Simulation summary

Within HSEsol, pyrochlore Sn2Ta2O7 is found to have a formation energy from the elements of -2.27 eV/atom. LiGa6Si (Cmce, orthorhombic) was studied in r2SCAN+rVV10, where its formation energy from the elements equals -0.10 eV/atom. Cu2MgTiO4 (P2/m, monoclinic) was studied in r2SCAN+U, where its formation energy from the elements equals -2.22 eV/atom. NaLiInBi (P4/nmm) was studied in r²SCAN, where its formation energy from the elements equals -0.38 eV/atom. Within r²SCAN, RbYTe2 (P63/mmc, hexagonal) is found to have a formation energy from the elements of -1.66 eV/atom. YGaAs2 (Pna21, orthorhombic) was studied in r²SCAN, where its formation energy from the elements equals -0.86 eV/atom. Within r²SCAN, HfIr (Cmcm, orthorhombic) is found to have a formation energy from the elements of -1.00 eV/atom. When HfIr (phase not stated) is measured, the formation enthalpy is -196.1 kJ/mol (crystal structure not reported). NaNbO3 (Pc, monoclinic) was studied in PBEsol, where its formation energy from the elements equals -2.56 eV/atom. As measured, NaNbO3 (orthorhombic perovskite, Pbcm) has a formation enthalpy of -1299 kJ/mol (powder, 298 K, oxide melt solution calorimetry with thermochemical cycle).